Calculated properties

- LiSb (P4/mmm), Ga incorporated on the Li sublattice, 1 in 16: LDA (remark: doubtful) density of states within about 0.4 eV of the Fermi level 0.363 states/eV per atom
- (0001)-oriented hcp copper surface, 4.1 Å film: MS2 (remark: doubtful) work function 4.92 eV; vs observed: Cu (phase not stated): work function = 4.65 eV (polycrystal or average over low-index faces)
- MoTiS4 (P-6m2), I incorporated on the S sublattice (next to 3 Mo), 1 in 16: PBE+D3(BJ) substitution energy 1.05 eV
- MgCdSSe (Pmm2), Sb substituting for Se (site 1 of 3), 1 in 6: GGA-PBEsol substitution energy 3.33 eV
- bcc tantalum: GGA-PBE lattice constant a 3.321 Å; vs observed: a = 3.31 Å (bcc)
- cubic SrF2 (Fm-3m), Na substituting for Sr, 1 in 8: r²SCAN theoretical widest gap near the Fermi level 7.426 eV, theoretical gap between filled and empty levels 0.000 eV
- monoclinic HfO2 (P21/c), (001) surface, 5.2 Å film: GGA-PBEsol theoretical band gap 4.37 eV; vs observed: bulk HfO2 (P21/c): band gap = 5.9 eV
- BiSbS3, isolated sheet: r²SCAN electron affinity 5.02 eV
- (0 0 1)-oriented C49-titanium disilicide surface, 8.8 Å film: GGA-PBE (remark: doubtful: it includes the strain energy of another functional's geometry) surface energy 1.55 J/m²
- Ge3Si3N8 (P-6), C substituting for N (next to 3 Ge), 1 in 16: GGA-PBE largest spin moment on one atom 0.375 μB
- 1T-titanium diselenide: LDA volume 20.1 Å³ per atom; vs observed: volume = 21.60 Å³/atom (diffraction)
- BiTl2AsCl8 (Immm): AM05 formation energy -0.91 eV per atom
- Si3C2 (R-3m), N incorporated on the C sublattice (site 2 of 2), 1 in 16: GGA-PBE density of states within about 0.4 eV of the Fermi level 0.186 states/eV per atom
- HfTiO4 (Pmc21): GGA-PBEsol theoretical band gap 2.77 eV; vs observed: HfTiO4 (orthorhombic, Pbcn): optical gap = 3.42 eV (film, annealed, indirect allowed transition, XPS Hf:Ti 0.38:0.62, optical absorption)
- (0 1 0)-oriented α-vanadium pentoxide surface, 5.8 Å film: PBE+U electron affinity 4.58 eV; vs observed: V2O5 (Pmmn): electron affinity = 6.46 eV
- Nb4C2PS (P-6m2): PET-OMAD-S (machine-learned potential) lowest optical phonon at the zone centre (negative if imaginary) 99.95 cm⁻¹